DFT results

ordered Sc0.5In0.5N in R-3m, (11-20) facet, 8.2 Å thick
functional: DFT-LDA
workfunction: 4.52 eV

Pb4SnS2Te3 in C2/m
functional: HSE06@PBE
calculated maximum bandgap in the neighbourhood of the Fermi energy: 0.516 eV
calculated occupied-unoccupied gap: 0.516 eV

CsCl-type CoFe, (110) facet, 5.9 Å thick
functional: vdW-DF
surface energy σ: 2.40 J/m²

Sn3SSe5 in P3m1, Cl substituting for S, 1 in 4
functional: RPBE+D3
calculated maximum bandgap in the neighbourhood of the Fermi energy: 0.441 eV
calculated occupied-unoccupied gap: 0.000 eV
measured: undoped Sn3SSe5 (alloy, P-3m1): optical gap = 1.41 eV (300 K, piezoreflectance)

Al3As2Sb in P3m1
functional: DFT (PBEsol)
cell parameter a: 4.131 Å
unit-cell parameter c: 10.14 Å
density: 3.908 g/cm^3
average distance from each atom to its closest neighbor: 2.493 Å
shortest interatomic contact: 2.461 Å

boron nitride, Zn replacing B in a sheet, in-plane biaxial strain ε = +1.6%, substitution fraction 1/16
functional: DFT (PBEsol)
cell parameter a: 2.544 Å
out-of-plane distance between the outermost atoms: 1.221 Å
average bond length at the dopant site (3 nearest neighbors): 1.825 Å
change in the in-plane area per atom: 0.000 %

ordered W0.75Mo0.25SeTe in Cm, neutral interstitial Se, supercell of 24 atoms
functional: HSEsol
highest spin magnetic moment among all atomic sites: 0.000 Bohr magnetons

HfSi4C5 in I-4, (100) surface, 7.1 Å film
functional: r²SCANh
remark: doubtful: the step to a band edge, which was taken from another method's bands, may not hold here
calculated minimum direct band gap: 0.568 eV